Simulation summary

When V2GeN (P63/mmc) is measured, the band gap is 0 eV (metallic, no gap).
Task: estimate the HSE06 result for V2GeN (space group P63/mmc).
Answer: calculated band gap 0.0 eV

Task: estimate the LDA result for Cs2VMnF6 (space group Fm-3m).
Answer: calculated band gap 1.1 eV

As measured, unstrained ZnS (zinc blende, F-43m) has a band gap of 3.68 eV (direct, bulk).
Task: estimate the HSE06 result for 15R-ZnS ((0001) plane strained biaxially by +1.6%, remaining dimensions unchanged).
Answer: calculated band gap 3.3 eV

Q: What does SOGGA give for Sc2InAl2GaN6 (space group Pm)?
A: The calculated band gap is 1.6 eV.